DFT results

Within r2SCAN meta-GGA, Co1 V5 (space group No. 65) is found to have a calculated Eg of 0.00 eV. monoclinic barium bismuth oxide (space group No. 12) (-2% (001) biaxial strain) was studied in HSE12s, where its calculated Eg equals 1.13 eV. Cu1 O6 Sc1 Si2 (space group No. 155) was studied in HSEsol, where its calculated Eg equals 2.93 eV. ordered Ga0.5Al0.5P0.75As0.25 (space group No. 156) (lattice parameters set to Ga2Al2P3Sb values) was studied in PBEsol+D3, where its calculated Eg equals 0.92 eV. Rh5 W3 (space group No. 38) (at 3 gigapascals) was studied in r2SCAN meta-GGA, where its calculated Eg equals 0.00 eV. SnSe (space group P3m1) (on the lattice of SnS) was studied in LAK, where its calculated Eg equals 0.00 eV. Experimentally, unstrained SnSe (orthorhombic GeS type, Pnma) has a band gap of 0.9 eV. Within HSE06 hybrid DFT, In3 La1 Sc2 Te6 (space group No. 8) is found to have a calculated Eg of 0.39 eV. Al5 Ir3 (space group No. 10) was studied in HSE06 hybrid DFT, where its calculated Eg equals 0.00 eV. Cu4 Li1 Nb1 (space group No. 216) (lattice parameters set to NbPdCu4 values) was studied in HSE06 hybrid DFT, where its calculated Eg equals 0.00 eV. TiAs2S6 (space group R3) (+1.5% biaxial strain in the (0001) plane, other dimensions held) was studied in r2SCAN meta-GGA, where its calculated Eg equals 1.58 eV. Within HSE06 hybrid DFT, Ba1 O6 Sn1 Te1 (space group No. 188) (lattice parameters set to BaGeTeO6 values) is found to have a calculated Eg of 5.25 eV. Ag2 Mg1 S4 Sn1 (space group No. 111) was studied in r2SCAN meta-GGA, where its calculated Eg equals 0.94 eV. Within HSE12, Cs2 F5 Hg1 (space group No. 123) is found to have a calculated Eg of 0.00 eV. Within HSE06 hybrid DFT, Al1 Ir1 Ru1 Ti1 (space group No. 216) is found to have a calculated Eg of 0.95 eV. platinum disulphide (space group No. 186) was studied in rev-vdW-DF2, where its calculated Eg equals 0.69 eV. Experimentally, PtS2 (P-3m1) has a band gap of 0.95 eV (layer-type structure). Within revTPSS, InGaTe2 (space group Cm) is found to have a calculated Eg of 0.38 eV. Within mBEEF, Ag1 Lu1 O2 (space group No. 194) is found to have a calculated Eg of 2.56 eV. diantimony triselenide (space group No. 12) was studied in r2SCAN+D3(BJ), where its calculated Eg equals 0.18 eV. In the lab, Sb2Se3 (phase not stated) shows a band gap of 1.2 eV (direct, approximate). Within HISS, Ag2 Ba1 Cd1 Zn1 (space group No. 22) is found to have a calculated Eg of 0.00 eV. SrCa2Al (space group P4mm) was studied in optPBE-vdW, where its calculated Eg equals 0.00 eV. Within HSE06 hybrid DFT, ordered MgSe0.5Te0.5 (space group No. 122) is found to have a calculated Eg of 3.22 eV. ordered Nb0.5Ta0.5WSi (space group No. 42) was studied in revTPSS, where its calculated Eg equals 0.00 eV. Within DD-RSH-CAM, ordered CdS0.6Se0.4 (space group No. 119) (uniaxially strained by +2% along [001], zero transverse strain) is found to have a calculated Eg of 2.08 eV. Within DFT-LDA, Sc1 Sn2 Y1 (space group No. 38) is found to have a calculated Eg of 0.00 eV. CdSnO3 (space group R3c) was studied in HSE06 hybrid DFT, where its calculated Eg equals 2.50 eV. Experimentally, CdSnO3 (Pnma) has a band gap of 3.0 eV (powder). Within r2SCAN meta-GGA, Pd5AuAg2 (space group P2/m) is found to have a calculated Eg of 0.00 eV. Br4 Cs1 O1 Ta1 (space group No. 5) was studied in r2SCAN meta-GGA, where its calculated Eg equals 2.67 eV. Ge1 La1 Zn1 (space group No. 129) was studied in HISS, where its calculated Eg equals 0.00 eV. PoTeSe4 (space group P2/m) was studied in HISS+SOC, where its calculated Eg equals 0.18 eV. 15R-SiC (space group R3m) (at 5 GPa) was studied in HSE06 hybrid DFT, where its calculated Eg equals 2.86 eV. Experiment gives SiC (15R, R3m) at ambient pressure a band gap of 3.0 eV (indirect). rutile hafnium(IV) oxide (+2% biaxial strain parallel to (001), zero out-of-plane strain) was studied in DFT-LDA, where its calculated Eg equals 3.70 eV. In experiments on unstrained HfO2 (phase not stated), the band gap is 5.8 eV (approximate). Al3 Hf2 Ir3 Mg3 Ti1 (space group No. 44) (+0.75% (001) biaxial strain) was studied in rev-vdW-DF2, where its calculated Eg equals 0.90 eV.